{"compound": "ordered Mg0.5Zn0.5Br2", "space_group": "C2/m", "method": "r2SCAN+rVV10", "volume [A^3/atom]": 26}
{"compound": "Zr4AgS8", "space_group": "F-43m", "method": "r2SCAN", "volume [A^3/atom]": 23}
{"compound": "CuSr2O2IBr", "space_group": "I4mm", "method": "r2SCAN+rVV10", "volume [A^3/atom]": 21}
{"compound": "BiI2Br", "space_group": "C2/m", "method": "r2SCAN+rVV10", "volume [A^3/atom]": 41}
{"compound": "BaGe (barium monogermanide)", "space_group": "I41/amd", "method": "r2SCAN", "volume [A^3/atom]": 34, "expt.": "BaGe (Cmcm): volume = 32.45 Å³/atom (diffraction)"}
{"compound": "ZnNi2Mg2", "space_group": "Immm", "method": "r2SCAN", "volume [A^3/atom]": 15}
{"compound": "BiCm3O3", "space_group": "C2/m", "method": "r2SCAN", "volume [A^3/atom]": 20}
{"compound": "AuSc4C2S", "space_group": "P-6m2", "method": "r2SCAN", "volume [A^3/atom]": 16}
{"compound": "Re2Pm5O12", "space_group": "C2/m", "method": "r2SCAN", "volume [A^3/atom]": 14}
{"compound": "AlAgPdHf", "space_group": "F-43m", "method": "r2SCAN", "volume [A^3/atom]": 17}
{"compound": "TiTl2LiCl6", "space_group": "C2/m", "method": "r2SCAN+U+rVV10", "volume [A^3/atom]": 24}
{"compound": "NpLa3Rb4Se8", "space_group": "R-3m", "method": "r2SCAN+rVV10", "volume [A^3/atom]": 33}
{"compound": "NaIBr", "space_group": "C2/m", "method": "r2SCAN+rVV10", "volume [A^3/atom]": 33}
{"compound": "Ga2CaI6", "space_group": "R3", "method": "r2SCAN+rVV10", "volume [A^3/atom]": 40}
{"compound": "Mn3Ni3Te2O16", "space_group": "Cm", "method": "r2SCAN+U", "volume [A^3/atom]": 11}
{"compound": "GaCeTe2", "space_group": "P21/m", "method": "r2SCAN+rVV10", "volume [A^3/atom]": 29}
{"compound": "HfAuSi", "space_group": "Pnma", "method": "r2SCAN", "volume [A^3/atom]": 17}
{"compound": "LaLiFr2I6", "space_group": "Fm-3m", "method": "r2SCAN+rVV10", "volume [A^3/atom]": 45}
{"compound": "CrMgLu2O6", "space_group": "P-1", "method": "r2SCAN+U", "volume [A^3/atom]": 11}
{"compound": "Ba2ScInS5", "space_group": "Cmc21", "method": "r2SCAN+rVV10", "volume [A^3/atom]": 26}
{"compound": "K2NaZn2H5C4O14", "space_group": "P21/c", "method": "r2SCAN+rVV10", "volume [A^3/atom]": 10, "expt.": "volume = 10.71 Å³/atom (diffraction)"}
{"compound": "Ag3Te", "space_group": "Pm-3m", "method": "r2SCAN", "volume [A^3/atom]": 20}
{"compound": "Ag4Te2S", "space_group": "C2/m", "method": "r2SCAN", "volume [A^3/atom]": 23}
{"compound": "Cr4W3V", "space_group": "P4/mmm", "method": "r2SCAN", "volume [A^3/atom]": 13}